First-principles data

r2SCAN run on Na3MnSb2 in I-42d, no. 122 finished: maximum magnetic moment on an individual atom = 4.30 μB, μ_0M_s = 0.27 T, unsigned degree of spin polarisation at EF = 100 %, energy gain of the FM state over the most stable alternative spin configuration = 88 meV per magnetic atom
r2SCAN+U run on TaVO4 in I4_1md, no. 109 finished: maximum magnetic moment on an individual atom = 1.54 μB, μ_0M_s = 0.35 T, energy gain of the FM state over the most stable alternative spin configuration = 6 meV per magnetic atom
r2SCAN+U run on LiCr2F6 in P4_2/mmc, no. 131 (remark: the magnetic order is undecided) finished: maximum magnetic moment on an individual atom = 2.82 μB, μ_0M_s = 0.00 T
r2SCAN run on CaEuO2 in R-3m, no. 166 (remark: the magnetic order is undecided) finished: maximum magnetic moment on an individual atom = 6.64 μB, μ_0M_s = 1.36 T, unsigned degree of spin polarisation at EF = 97 %, energy gain of the FM state over the most stable alternative spin configuration = 1 meV per magnetic atom
r2SCAN run on Cs2Mn3S4 in C222, no. 21 finished: maximum magnetic moment on an individual atom = 4.11 μB, μ_0M_s = 0.25 T, energy gain of the FM state over the most stable alternative spin configuration = -346 meV per magnetic atom
r2SCAN run on CaVHO2 in I4/mcm finished: maximum magnetic moment on an individual atom = 1.21 μB, μ_0M_s = 0.00 T, energy gain of the FM state over the most stable alternative spin configuration = -170 meV per magnetic atom
r2SCAN+rVV10 run on mackinawite (FeS) in P4/nmm, no. 129 finished: maximum magnetic moment on an individual atom = 2.93 μB, μ_0M_s = 0.00 T, energy gain of the FM state over the most stable alternative spin configuration = -368.8 meV per magnetic atom; vs experimental value: FeS (hexagonal): ordered moment = 4 μB (for Fe, neutron diffraction)
r2SCAN+U run on Sr2MnFeO6 in Fm-3m, no. 225 finished: maximum magnetic moment on an individual atom = 3.60 μB, μ_0M_s = 0.78 T, unsigned degree of spin polarisation at EF = 22 %, energy gain of the FM state over the most stable alternative spin configuration = 37.9 meV per magnetic atom
r2SCAN run on EuTiO3 in Imma, no. 74 finished: maximum magnetic moment on an individual atom = 6.56 μB, μ_0M_s = 0.00 T, unsigned degree of spin polarisation at EF = 0.0 %, energy gain of the FM state over the most stable alternative spin configuration = -5 meV per magnetic atom; vs experimental value: EuTiO3 (I4/mcm): saturation moment per atom = 1.386 μB (powder, in a saturating field, 1.3 K, saturation magnetisation above 1.4 T)
r2SCAN+U run on NaMnO2 in P21/c finished: maximum magnetic moment on an individual atom = 3.29 μB, μ_0M_s = 0.00 T, energy gain of the FM state over the most stable alternative spin configuration = -7 meV per magnetic atom; vs experimental value: NaMnO2 (C2/m): ordered moment = 2.92 μB (for Mn, neutron powder diffraction)
r2SCAN run on B2 ZrCo in Pm-3m finished: maximum magnetic moment on an individual atom = 1.50 μB, μ_0M_s = 0.35 T, unsigned degree of spin polarisation at EF = 56 %, energy gain of the FM state over the most stable alternative spin configuration = 17 meV per magnetic atom
r2SCAN run on Eu2BiO2 in I4/mmm finished: maximum magnetic moment on an individual atom = 6.15 μB, μ_0M_s = 1.29 T, unsigned degree of spin polarisation at EF = 89 %, energy gain of the FM state over the most stable alternative spin configuration = 0.0 meV per magnetic atom
r2SCAN run on NaCuMnTe2 in P3m1, no. 156 finished: maximum magnetic moment on an individual atom = 4.22 μB, μ_0M_s = 0.00 T, energy gain of the FM state over the most stable alternative spin configuration = -79 meV per magnetic atom
r2SCAN run on Li2GdGaS4 in I-42m finished: maximum magnetic moment on an individual atom = 7.00 μB, μ_0M_s = 0.00 T, energy gain of the FM state over the most stable alternative spin configuration = -3 meV per magnetic atom
r2SCAN run on FeThS3 in Cmcm, no. 63 finished: maximum magnetic moment on an individual atom = 3.34 μB, μ_0M_s = 0.00 T, energy gain of the FM state over the most stable alternative spin configuration = -74.7 meV per magnetic atom
r2SCAN run on Ca3EuH8 in Cmmm (remark: the magnetic order is undecided) finished: maximum magnetic moment on an individual atom = 6.55 μB, μ_0M_s = 0.49 T, unsigned degree of spin polarisation at EF = 81 %, energy gain of the FM state over the most stable alternative spin configuration = 1 meV per magnetic atom
r2SCAN+U run on Rb2LiNiF6 in C2/m, no. 12 (remark: the magnetic order is undecided) finished: maximum magnetic moment on an individual atom = 0.94 μB, μ_0M_s = 0.08 T, energy gain of the FM state over the most stable alternative spin configuration = 0.0 meV per magnetic atom
PBE run on ZnCr2O4 in Fd-3m, no. 227 finished: maximum magnetic moment on an individual atom = 2.34 μB, μ_0M_s = 0.00 T, energy gain of the FM state over the most stable alternative spin configuration = -64 meV per magnetic atom
r2SCAN run on Mn2GeSe4 in I-42m, no. 121 finished: maximum magnetic moment on an individual atom = 4.22 μB, μ_0M_s = 0.00 T, energy gain of the FM state over the most stable alternative spin configuration = -87 meV per magnetic atom
r2SCAN run on Co7Pt in P4/mmm, no. 123 finished: maximum magnetic moment on an individual atom = 2.09 μB, μ_0M_s = 1.74 T, unsigned degree of spin polarisation at EF = 60 %, energy gain of the FM state over the most stable alternative spin configuration = 71.1 meV per magnetic atom
r2SCAN+rVV10 run on VPS4 in C2/m finished: maximum magnetic moment on an individual atom = 1.64 μB, μ_0M_s = 0.00 T, energy gain of the FM state over the most stable alternative spin configuration = -17 meV per magnetic atom
r2SCAN+U+rVV10 run on K3CrI3Cl2 in C2/c, no. 15 (remark: the magnetic order is undecided) finished: maximum magnetic moment on an individual atom = 3.73 μB, μ_0M_s = 0.15 T, energy gain of the FM state over the most stable alternative spin configuration = 0.0 meV per magnetic atom
r2SCAN+U run on RbAgNiF6 in F-43m finished: maximum magnetic moment on an individual atom = 1.48 μB, μ_0M_s = 0.00 T
r2SCAN+rVV10 run on AgGdTe2 in P3m1 finished: maximum magnetic moment on an individual atom = 7.02 μB, μ_0M_s = 0.00 T, energy gain of the FM state over the most stable alternative spin configuration = -2 meV per magnetic atom
r2SCAN run on KCaMnO4 in Fdd2, no. 43 (remark: the magnetic order is undecided) finished: maximum magnetic moment on an individual atom = 1.46 μB, μ_0M_s = 0.22 T, energy gain of the FM state over the most stable alternative spin configuration = 0.0 meV per magnetic atom
r2SCAN run on Zr2FeCoIr4B2 in P4/mbm, no. 127 finished: maximum magnetic moment on an individual atom = 3.25 μB, μ_0M_s = 0.36 T, unsigned degree of spin polarisation at EF = 52 %, energy gain of the FM state over the most stable alternative spin configuration = 37 meV per magnetic atom
r2SCAN run on ThCr2Si2-type TlCo2S2 in I4/mmm finished: maximum magnetic moment on an individual atom = 2.17 μB, μ_0M_s = 0.00 T, unsigned degree of spin polarisation at EF = 0.0 %, energy gain of the FM state over the most stable alternative spin configuration = -8 meV per magnetic atom; vs experimental value: ordered moment = 0.82 μB (for Co, saturated moment per Co), net moment = 0.328 μB/atom (from the saturation magnetisation)
r2SCAN run on LiMn4GaSe6 in P6_3, no. 173 finished: maximum magnetic moment on an individual atom = 4.25 μB, μ_0M_s = 0.00 T, energy gain of the FM state over the most stable alternative spin configuration = -99 meV per magnetic atom
r2SCAN+U+rVV10 run on Ca2Mn2AsCl5 in R-3m, no. 166 finished: maximum magnetic moment on an individual atom = 4.51 μB, μ_0M_s = 0.00 T, energy gain of the FM state over the most stable alternative spin configuration = -188 meV per magnetic atom
PBE run on GdNiSn in Pnma, no. 62 finished: maximum magnetic moment on an individual atom = 6.97 μB, μ_0M_s = 0.00 T, unsigned degree of spin polarisation at EF = 0.0 %, energy gain of the FM state over the most stable alternative spin configuration = -4 meV per magnetic atom
r2SCAN+U+rVV10 run on TlFeCl3F in Amm2, no. 38 finished: maximum magnetic moment on an individual atom = 3.87 μB, μ_0M_s = 0.00 T, energy gain of the FM state over the most stable alternative spin configuration = -146.3 meV per magnetic atom
PBE run on VO2 in Pa-3, no. 205 finished: maximum magnetic moment on an individual atom = 0.92 μB, μ_0M_s = 0.42 T, unsigned degree of spin polarisation at EF = 100 %, energy gain of the FM state over the most stable alternative spin configuration = 77 meV per magnetic atom